Computed values

Pt<sub>2</sub>Cu<sub>5</sub>Ni [I4/mmm, #139], under biaxial strain of -2% in the (100) plane; PET-OMAD-S (machine-learned potential); cell volume per atom: 11.9 Å3/atom
MoIn [P2<sub>1</sub>/m, #11]; MS2; DOS within ~0.2 eV of E<sub>F</sub>: 0.626 states/eV per atom; mean Fermi speed: 4.597 10⁵ m/s
TaW<sub>3</sub> [Immm, #71]; r2SCAN+SOC; formation enthalpy: -0.09 eV/atom
SrY3Zn2 [P4/mmm]; DFT-HSE06; theoretical band gap E<sub>g</sub>: 0.00 eV
NaK2I3 [I4/mmm]; DFT-PBEsol; theoretical direct band gap: 3.626 eV
B<sub>3</sub>N<sub>2</sub>P [I-4m2, #119]; DFT-PBEsol; lowest zone-centre optic mode frequency (negative when imaginary): 347.7 1/cm; average high-frequency dielectric constant: 8.192; zero-frequency electronic refractive index (directional average): 2.862
ScAuGaAl4 [P4/mmm]; PET-MAD-S 1.6 (machine-learned potential); Hill shear modulus: 34.01 GPa; E<sub>VRH</sub>: 90.64 GPa; second-order elastic constant C<sub>11</sub>: 172.8 GPa; second-order elastic constant C<sub>12</sub>: 29.10 GPa; second-order elastic constant C<sub>13</sub>: 69.31 GPa; second-order elastic constant C<sub>33</sub>: 131.4 GPa
KYS<sub>2</sub> [P6<sub>3</sub>/mmc, #194], fixed RbYS<sub>2</sub> cell; DFT-HSE06; theoretical band gap E<sub>g</sub>: 3.37 eV [measured: KYS2 (R-3m): optical gap 4.01 eV (at room temperature, from photoluminescence excitation spectra, on an Eu-doped single crystal)]
nickel monosilicide [Pmmn, #59], [010], [100] shear strain component = +4.5%; SCAN; DOS within ~0.2 eV of E<sub>F</sub>: 0.261 states/eV per atom; mean Fermi speed: 5.983 10⁵ m/s; strain-induced change in total energy: 9.130 meV/atom; shear stress: 5.811 GPa
Ti<sub>6</sub>Mn<sub>3</sub>Tl<sub>2</sub>In [Cmmm, #65]; DFT-PBEsol (remark: doubtful: it relaxed to a cell whose proportions differ from the given one's by over 8%); bulk modulus B: 130 GPa
Cs<sub>3</sub>CdH<sub>5</sub> [I4/mcm, #140]; r2SCAN+D4; theoretical direct band gap: 3.019 eV
CsLiCdTeSe [C222<sub>1</sub>, #20]; DFT-HSE06; cell volume per atom: 32.0 Å3/atom